Computed values

We ran SevenNet-l3i5 (machine-learned potential) on 21R-SiC in R3m and found that its V/N is 10 A^3/atom. Measurements on SiC (P3m1) find a volume of 10.34 Å³/atom (diffraction).

We ran DFT-PBE on rhombohedral Au1 In1 in #166 and found that its density of states within about 0.2 eV of the Fermi energy is 0.348 states/eV per atom and its mean Fermi velocity ⟨v_F⟩ is 12.97 10⁵ m/s.

We ran WC on NaLiAl2O4 in Pc (+2% biaxial strain in the (100) plane, other dimensions held) and found that its directional harmonic mean hole mass ⟨1/m_h*⟩⁻¹ is 2.622 m₀.

We ran DFT-PBE on trigonal Pt2 Rh1 in #164 (under biaxial strain of +2.25% in the (0001) plane, other dimensions fixed) and found that its average nearest-neighbor distance ⟨d_NN⟩ is 2.765 Å, its d_min(Rh–first shell) is 2.765 Å and its maximum distance from Rh to its first-shell neighbors is 2.840 Å.

We ran DFT-r2SCAN on CdS in P63mc and found that its directional harmonic mean hole mass ⟨1/m_h*⟩⁻¹ is 0.372 m₀. Experiment gives CdS (phase not stated) a hole mass of 0.8 m_e (weighted average).

We ran DFT-PBEsol on MnCoP in Pnma (-1% biaxial strain in the (100) plane) and found that its a-axis lattice constant is 5.828 Å, its lattice parameter b is 3.378 Å, its lattice parameter c is 6.526 Å, its density ρ is 7.488 g/cm^3, its average nearest-neighbor distance ⟨d_NN⟩ is 2.216 Å and its d_min(P–first shell) is 2.141 Å. Experiment gives MnCoP (Pnma) a = 5.96, b = 3.49, c = 6.717 Å (diffraction, on the paper's own axes).

We ran DFT-PBEsol on WNbO4 in P-421m and found that its density of states within about 0.4 eV of the Fermi energy is 0.378 states/eV per atom.

When monoclinic Hf1 Mo3 Te8 in #6 is calculated with rVV10, the density of states within about 0.4 eV of the Fermi energy is 0.519 states/eV per atom.

We ran RPBE on polar orthorhombic zirconium oxide and found that its V/N is 12 A^3/atom. Experiment gives it a volume of 11.28 Å³/atom (diffraction).

When cubic titanium (Ti) in #225 is calculated with EAM (force field), the shear modulus (VRH average) is 34.19 GPa, the aggregate Young's modulus Y (VRH) is 91.99 GPa, the C11 is 120.5 GPa, the C12 is 88.34 GPa, the C44 is 56.32 GPa and the isotropic Poisson ratio (VRH) is 0.345. Experimentally, Ti (P63/mmc) has a shear modulus of 45 GPa (298 K, annealed), a Young's modulus of 115.7 GPa (isotropic) and a Poisson's ratio of 0.34 (>99% purity).

We ran GFN1-xTB (tight binding) on BN in P-6m2 (-1% uniaxial strain along [11-20]) and found that its E(ε) − E(0) is 2.259 meV atom⁻¹ and its uniaxial normal stress (compression negative) is -7.860 GPa.

We ran DFT-PBE on rhombohedral Si2 Ta1 Ti1 in #166 and found that its ρ_0λ averaged over transport directions is 11.92 10⁻¹⁶ Ω m², its basal-plane ρλ is 11.45 10⁻¹⁶ Ω m², its (ρλ)_c is 12.99 10⁻¹⁶ Ω m², its isotropic Poisson ratio (VRH) is 0.344, its longitudinal wave speed c_L in a polycrystal is 5.289 km s⁻¹ and its aggregate shear-wave velocity V_S is 2.578 km s⁻¹.

When B2 MgAu in Pm-3m (at 10 GPa) is calculated with PW91, the density of states within about 0.2 eV of the Fermi energy is 0.271 states/eV per atom and the mean Fermi velocity ⟨v_F⟩ is 13.59 10⁵ m/s.

When rhombohedral Cl1 Cs1 I1 K1 in #160 is calculated with DFT-PBE, the V/N is 45 A^3/atom.

We ran Stillinger-Weber (force field) on orthorhombic Hg1 Se1 Te1 Zn1 in #25 and found that its lowest ω_opt(Γ) (< 0 if imaginary) is 79.29 cm⁻¹.

We ran PET-MAD-S 1.6 (machine-learned potential) on orthorhombic Cl8 Pd1 Pt1 in #44 and found that its V/N is 23 A^3/atom.

We ran DFT-r2SCAN on hexagonal ordered Ta0.8Nb0.2P in #187 and found that its bulk elastic modulus is 207 GPa.

We ran PET-MAD-S 1.6 (machine-learned potential) on tetragonal Al2 In1 N6 Sc3 in #99 (biaxial ε_∥ = -0.8%, (001) plane) and found that its V/N is 11 A^3/atom.

When Nb2ZrRe in P2/m is calculated with DFT-r2SCAN (remark: doubtful: it includes the strain energy of another functional's geometry), the enthalpy of formation is -0.1 eV atom⁻¹.

When rhombohedral aluminium hydride (AlH3) in #167 is calculated with GW (G0W0@PBE), the calculated bandgap energy is 4.2 eV. Experimentally, AlH3 (R-3c) has an optical gap of 3.72 eV (powder, UV-vis diffuse reflectance absorption edge).

When cuprite (dicopper oxide) (+3% [111] uniaxial strain) is calculated with rigid-ion Morse (force field), the V/N is 13 A^3/atom. In experiments on unstrained Cu2O (Pn-3m), the volume is 12.97 Å³/atom (diffraction).

We ran rev-vdW-DF2 on hexagonal lead(II) selenide (PbSe) in #194 and found that its ΔE relative to the B1 phase is 148.6 meV atom⁻¹.

When orthorhombic Co1 Fe7 in #47 is calculated with DFT-PBEsol (remark: doubtful), the magnetization M is 0.4 μB/atom.

When hexagonal InGaO3 in #194 (under biaxial strain of -4.5% in the (11-20) plane, other dimensions fixed) is calculated with DFT (LDA), the electron effective mass is 0.25 m₀.

We ran TPSS on rhombohedral Ge1 Si6 in #160 (biaxial ε_∥ = +1%, (0001) plane) and found that its electron effective mass is 0.27 m₀.

When cubic C4 Si1 Ti3 in #215 is calculated with r2SCAN+SOC, the V/N is 12 A^3/atom.

When Zn4SSe2Te in Amm2 is calculated with DFT (LDA), the V/N is 22 A^3/atom.

We ran DFT-PBE on Cd4Mg2SeS5 in P3m1 and found that its directional harmonic mean hole mass ⟨1/m_h*⟩⁻¹ is 0.400 m₀.

When rhombohedral F12 Li1 Na1 P2 in #166 is calculated with SevenNet-0 (machine-learned potential) (remark: without LO-TO splitting), the maximum zone-center phonon frequency (no LO-TO splitting) is 854 cm⁻¹.

When hexagonal ordered K0.5Li0.5Te in #194 is calculated with AM05, the lowest ω_opt(Γ) (< 0 if imaginary) is -35.36 cm⁻¹.

When monoclinic Ge1 In2 O7 Si1 in #8 (-1.5% [100] uniaxial strain) is calculated with DFT-PBEsol, the directional harmonic mean hole mass ⟨1/m_h*⟩⁻¹ is 2.071 m₀, the E(ε) − E(0) is 0.978 meV atom⁻¹ and the uniaxial normal stress (compression negative) is -1.484 GPa.

We ran HSE06@PBE on BaCdAs2O7 in P-1 (+1.5% biaxial strain in the (001) plane) and found that its calculated minimum direct band gap is 4.399 eV.